Calculated properties

ordered ZnS0.25Se0.75 [No. 121]
functional: HSE06
theoretical widest gap near the Fermi level: 2.624 eV
theoretical gap between filled and empty levels: 2.624 eV

LuScS2Br2, freestanding sheet
functional: HISS
theoretical widest gap near the Fermi level: 3.917 eV
theoretical gap between filled and empty levels: 3.917 eV

Si6C5Ge [No. 21], point defect Va_C^{×} (site 2 of 3), 72-atom cell
functional: B3LYP
theoretical widest gap near the Fermi level: 1.381 eV
theoretical gap between filled and empty levels: 1.381 eV

Be2H4BNO3F2 [No. 146], point defect Be_i^{×}, 52-atom cell
functional: DD-PBE0
theoretical widest gap near the Fermi level: 9.715 eV
theoretical gap between filled and empty levels: 9.715 eV
experimental value: undoped Be2H4BNO3F2 (R32): optical gap = 8.12 eV (UV absorption edge)

KNbO3 [Fd-3m], Cs substituting for K, 1 in 8
functional: SCAN
theoretical widest gap near the Fermi level: 3.547 eV
theoretical gap between filled and empty levels: 3.547 eV

YInAl2N4 [No. 82], point defect Va_N^{×}, 40-atom cell
functional: HSEsol
theoretical widest gap near the Fermi level: 1.304 eV
theoretical gap between filled and empty levels: 0.756 eV
net spin moment of the cell: 1 μB
largest spin moment on one atom: 0.055 μB

SnSi6C7 [No. 146], point defect N_C (next to 3 Si), 14.3% N
functional: HSE06
theoretical widest gap near the Fermi level: 2.328 eV
theoretical gap between filled and empty levels: 0.000 eV

clinopyroxene MgGeO3 [C2/c], Pb substituting for Mg (site 1 of 2), 8.33% Pb
functional: DSH
theoretical widest gap near the Fermi level: 4.435 eV
theoretical gap between filled and empty levels: 4.435 eV
experimental value: undoped MgGeO3 (Pbca): optical gap = 5.68 eV (polycrystal, 295 K, diffuse reflectance)

Sr2CuO2Cl [No. 166], point defect F_O, 1 in 8
functional: PBEsol+U+D3
remark: doubtful
theoretical widest gap near the Fermi level: 1.359 eV

MgCd2STe2 [No. 8], point defect I_Te (next to 2 Cd and 2 Mg), 1 in 12
functional: TASK
theoretical widest gap near the Fermi level: 2.370 eV
theoretical gap between filled and empty levels: 0.000 eV

InGa5P6 [No. 146], point defect In_Ga^{×} (site 1 of 3), 24-atom cell
functional: r²SCAN
theoretical widest gap near the Fermi level: 1.650 eV
theoretical gap between filled and empty levels: 1.650 eV

chalcopyrite magnesium germanium phosphide, point defect Pb_Ge, 12.5% Pb
functional: PBEsol
theoretical widest gap near the Fermi level: 1.150 eV
theoretical gap between filled and empty levels: 1.150 eV
experimental value: undoped MgGeP2 (sphalerite, F-43m): band gap = 2.0 eV

GeSi5 [No. 187], point defect Va_Si^{×} (site 5 of 5), 48-atom cell
functional: DD-RSH-CAM
remark: doubtful: the cell, or its vacuum, may be too small for this result
theoretical widest gap near the Fermi level: 0.673 eV
theoretical gap between filled and empty levels: 0.673 eV

Cs2BaThS4 [No. 10]
functional: r2SCANh
theoretical widest gap near the Fermi level: 3.086 eV
theoretical gap between filled and empty levels: 3.086 eV

HfZrTiS6 [No. 156]
functional: r2SCAN+D3(BJ)
theoretical widest gap near the Fermi level: 0.630 eV
theoretical gap between filled and empty levels: 0.630 eV

wurtzite AlN [P63mc], Cr substituting for Al, 1 in 36
functional: HSE06
theoretical widest gap near the Fermi level: 1.928 eV
theoretical gap between filled and empty levels: 0.916 eV
net spin moment of the cell: 3 μB
largest spin moment on one atom: 2.794 μB
experimental value: undoped AlN (adamantine, P63mc): band gap = 6.2 eV (300 K)

Li2O [Fm-3m], Hg substituting for Li, 1 in 32
functional: DD-r2SCANH
remark: doubtful
theoretical widest gap near the Fermi level: 3.147 eV
experimental value: undoped Li2O (Fm-3m): optical gap = 6.6 eV (optical absorption)

ordered InTe0.5S0.5, point defect F_S in a sheet, 1 in 9
functional: r2SCAN+rVV10
theoretical widest gap near the Fermi level: 0.757 eV
theoretical gap between filled and empty levels: 0.000 eV

cadmium sulphide [No. 8], point defect Se_S (site 4 of 6), 1 in 24
functional: LDA
theoretical widest gap near the Fermi level: 0.812 eV
theoretical gap between filled and empty levels: 0.812 eV
experimental value: undoped CdS (wurtzite, P63mc): band gap = 2.42 eV (at Γ)

Ba2ZnNAs [No. 11], point defect Cu_Zn, 1 in 8
functional: r²SCAN
theoretical widest gap near the Fermi level: 0.698 eV
theoretical gap between filled and empty levels: 0.000 eV

RaB2SnO6 [No. 148]
functional: PBEsol
theoretical widest gap near the Fermi level: 3.631 eV
theoretical gap between filled and empty levels: 3.631 eV

Ruddlesden-Popper Sr2TiO4 [I4/mmm], H substituting for O (next to 1 Ti), 1 in 20
functional: HSE06
theoretical widest gap near the Fermi level: 3.345 eV
theoretical gap between filled and empty levels: 0.000 eV
experimental value: Sr2TiO4 (I4/mmm): optical gap = 3.46 eV (from a Tauc plot for an indirect gap, at an unstated temperature, by diffuse reflectance, on a powder)

WMo3SSe7 [No. 156], point defect Se_i^{×}, 36-atom cell
functional: DD-r2SCANH
theoretical widest gap near the Fermi level: 0.679 eV
theoretical gap between filled and empty levels: 0.679 eV

scheelite-type calcium molybdate [No. 88], point defect N_O, 12.5% N
functional: B3LYP
remark: doubtful
theoretical widest gap near the Fermi level: 2.192 eV
experimental value: undoped CaMoO4 (I41/a): band gap = 4.76 eV (single crystal, optical absorption edge)

potassium germyl [No. 31], point defect Va_Ge^{×}, 40-atom cell
functional: r²SCAN
theoretical widest gap near the Fermi level: 2.604 eV
theoretical gap between filled and empty levels: 2.604 eV

ilmenite LN, point defect Te_Nb, 1 in 8
functional: DD-RSH-CAM
theoretical widest gap near the Fermi level: 3.631 eV
theoretical gap between filled and empty levels: 1.928 eV
net spin moment of the cell: 1 μB
largest spin moment on one atom: 0.148 μB
experimental value: undoped LiNbO3 (R3c): optical gap = 3.91 eV (UV absorption edge at an absorption coefficient of 20 cm-1)

ordered WS0.5Te1.5 [No. 31], point defect P_S, 1 in 4
functional: HSE06
theoretical widest gap near the Fermi level: 0.465 eV
theoretical gap between filled and empty levels: 0.000 eV

K2TiWN4 [I-4], neutral titanium-on-potassium antisite (site 1 of 2), 40 atoms/cell
functional: HSE06
remark: doubtful
theoretical widest gap near the Fermi level: 1.752 eV

MgCd2Zn4O7 [No. 8]
functional: HSE06
theoretical widest gap near the Fermi level: 2.237 eV
theoretical gap between filled and empty levels: 2.237 eV

silicon disulfide [No. 14], point defect Pd_Si, 1 in 12
functional: HSE06+D3(BJ)
remark: doubtful
theoretical widest gap near the Fermi level: 1.619 eV

Mn3WO6 [No. 146], point defect Va_Mn^{×} (site 2 of 3), 40-atom cell
functional: DD-RSH-CAM
theoretical widest gap near the Fermi level: 3.521 eV
theoretical gap between filled and empty levels: 3.521 eV
net spin moment of the cell: 17 μB
largest spin moment on one atom: 4.522 μB

Zn2In2O5 [No. 160], point defect Se_O (site 5 of 5), 1 in 20
functional: PBEsol+D3
theoretical widest gap near the Fermi level: 0.306 eV
theoretical gap between filled and empty levels: 0.306 eV
experimental value: Zn2In2O5 (phase not stated): band gap = 2.9 eV (3.6e+20 carriers per cm³)